According to r²SCAN, B2 NaCl (space group Pm-3m) has an ε∞ of 2.60. Experimentally, NaCl (Fm-3m) has an electronic permittivity of 2.2.
According to rev-vdW-DF2, PbI2 (space group P42/nmc) has a calculated energy band gap of 1.55 eV. Experimentally, PbI2 (P-3m1) has a band gap of 2.55 eV (a direct gap, at about 4 K, from the exciton series).
At the r²SCAN level, Sr3Cu2O6 (space group I4/mmm) shows a formation energy from the elements of -1.98 eV/atom.
At the Boltzmann equation in PET-MAD (on a structure that the potential relaxed and DFT didn't) level, trigonal Ga4BiAsTe4 (space group P3m1, #156) (temperature: 300) shows a MLIP-BTE mean free path Λ50 at 50% thermal conductivity accumulation at 300 K of 121.8 nm.
According to PBE0, monoclinic TlGeBr2Cl (space group Cm, #8) has a calculated energy band gap of 3.04 eV.
According to r2SCAN+rVV10, half-Heusler RuZrSb has a transparency bandwidth above the lowest plasmon energy of 0.00 eV, a spectral width of the hyperbolic region of 0.00 eV, a C*ab of 18, a L* colour parameter of 66, an a* value of -4 and a CIE 1976 colour parameter b* of -17.
According to r²SCAN, rhombohedral InCd2Li2 (space group R-3m, #166) has a formation energy from the elements of -0.23 eV/atom.
At the r2SCAN+rVV10 level, orthorhombic CaSiH (space group Cmcm, #63) shows a cell volume per atom of 16.6 Å^3/atom.
At the r²SCAN level, Cu3N (space group Pm-3m) shows a density ρ of 6.26 g/cm^3, a signed distance to the hull of all other phases (positive above) of 242 meV per atom and a cohesive energy Ec of 3.88 eV/atom. Measurements on it find a density of 5.84 g/cm³ (298 K).
According to r²SCAN, trigonal RbCsSeO3 (space group P-3m1, #164) has a highest zone-centre vibrational wavenumber excluding the longitudinal-optical (LO) shift of 810 cm^-1, a Raman shift of the strongest line from 120 to 400 cm⁻¹ of 345 cm^-1, a scattering efficiency S of the strongest band at Raman shifts from 120 to 400 cm⁻¹ of 32.6 10⁻⁹ per cm and steradian, a total Raman scattering efficiency in the 120–400 cm⁻¹ range (excluding LO modes) of 32.6 10⁻⁹ per cm and steradian and an area of the dominant Raman band in the 120–400 cm⁻¹ window normalised to the whole-spectrum area of 17 %.
According to r²SCAN, trigonal BiMg7 (space group P-3m1, #164) has a cell volume per atom of 24.2 Å^3/atom.
At the r2SCAN+rVV10 level, orthorhombic MgBaH4 (space group Cmcm, #63) shows a formation energy from the elements of -0.53 eV/atom.
At the a learned potential, quasi-harmonic to first order, on a structure that the potential relaxed and DFT didn't level, Sc3P (space group Pnma) shows a thermal expansion coefficient along the c axis at 300 K from a machine-learned potential of 7.7 ×10⁻⁶ K⁻¹.
At the r²SCAN level, monoclinic MoAlNaO5 (space group Cc, #9) shows a density ρ of 3.75 g/cm^3, a signed distance to the hull of all other phases (positive above) of 74 meV per atom and a cohesive energy Ec of 5.54 eV/atom.
At the r2SCAN+rVV10 level, monoclinic AgNaAs2Te4 (space group C2/m, #12) shows a lowest optical phonon frequency at Γ of 35 cm^-1 and a maximum zone-center phonon frequency with LO-TO splitting of 201 cm^-1.
According to r²SCAN, rhombohedral BeBaSiO4 (space group R3, #146) has a G of 22.3 GPa and a Young's modulus of 62 GPa.